{"compound": "Co3Sn2S2", "space_group": "R-3m, #166", "system": "biaxially strained by -1% in the (0001) plane", "method": "MACE-MPA-0 (machine-learned potential)", "volume [Å³/atom]": 15.4, "lab value": "unstrained Co3Sn2S2 (R-3m): volume 15.54 Å³/atom (diffraction)"}
{"compound": "WSiO4", "space_group": "Pnc2, #30", "method": "r²SCAN", "volume [Å³/atom]": 9.3}
{"compound": "W3S4Se2", "system": "sheet, +1.5% biaxial strain in its plane", "method": "GFN1-xTB (tight binding)", "strain energy Es [meV/atom]": 5.493, "mean normal membrane stress (tension positive) [N/m]": 1.888}
{"compound": "TiNb2TaC4", "space_group": "P2/m, #10", "system": "biaxially strained by -1.2% in the (100) plane", "method": "PET-OMat-S (machine-learned potential)", "strain energy Es [meV/atom]": 5.285, "average in-plane stress (tensile positive) [GPa]": -6.382}
{"compound": "Sb2Se2Te", "system": "2D slab, both in-plane lattice constants changed by -1.6%", "method": "PBE+D3(BJ)", "remark": "doubtful", "E_vac − E_VBM [eV]": 5.18}
{"compound": "C14 Be2V", "space_group": "P63/mmc", "method": "PW91", "calculated Eg [eV]": 0.00}
{"compound": "lead scandium tantalate", "space_group": "Amm2, #38", "method": "MACE-MPA-0 (machine-learned potential)", "lowest q = 0 optical phonon frequency ν_opt (minus sign if imaginary) [cm-1]": 38.97}
{"compound": "CdZn5O6", "space_group": "Amm2", "method": "PBE+D3(BJ)", "lattice parameter along the a axis [angstrom]": 5.929, "unit-cell edge length b [angstrom]": 3.223, "cell parameter along the c axis [angstrom]": 18.03, "density ρ [g/cm^3]": 5.159, "mean NN distance [angstrom]": 1.902}
{"compound": "normal spinel magnesium indium oxide", "method": "DFT-LDA", "lowest q = 0 optical phonon frequency ν_opt (minus sign if imaginary) [cm-1]": 79.11}
{"compound": "CoCuAl2", "space_group": "P4/mmm, #123", "method": "MACE-MPA-0 (machine-learned potential)", "volume [Å³/atom]": 12.3}
{"compound": "HfTa2N3", "space_group": "P-3m1, #164", "method": "GGA-PBE", "lattice parameter along the a axis [angstrom]": 3.153, "cell parameter along the c axis [angstrom]": 7.700, "density ρ [g/cm^3]": 14.59, "mean NN distance [angstrom]": 2.222}
{"compound": "HfRuN2", "space_group": "P4/mmm, #123", "method": "GGA-PBE", "volume [Å³/atom]": 10.9}
{"compound": "calcium titanium oxide", "space_group": "P4mm, #99", "method": "GGA-PBEsol", "density ρ [g/cm^3]": 3.880, "mean NN distance [angstrom]": 1.975, "lattice parameter along the a axis [angstrom]": 3.812, "lab value": "CaTiO3 (perovskite, Pnma): density 4020 kg/m³"}
{"compound": "ordered Hf0.75Ti0.25O2", "space_group": "Amm2, #38", "method": "GGA-PBEsol", "remark": "doubtful: it includes the strain energy of another functional's geometry", "ΔHf [eV/atom]": -3.36}
{"compound": "Pt3Fe", "space_group": "C2/m, #12", "method": "WC", "remark": "not the ground state", "density of states within about 0.2 eV of the Fermi energy [states/eV per atom]": 1.082, "average vF [10⁵ m/s]": 3.437, "near-EF spin polarization [%]": -21.24, "largest on-site spin moment [μB]": 3.025, "lab value": "Pt3Fe (Cu3Au type, Pm-3m): ordered moment 3.3 μB (for Fe, atomically ordered, neutron diffraction)"}
{"compound": "ordered Sr0.5Ca0.5SnO3", "space_group": "I-42m, #121", "method": "revPBE", "calculated Eg [eV]": 2.21}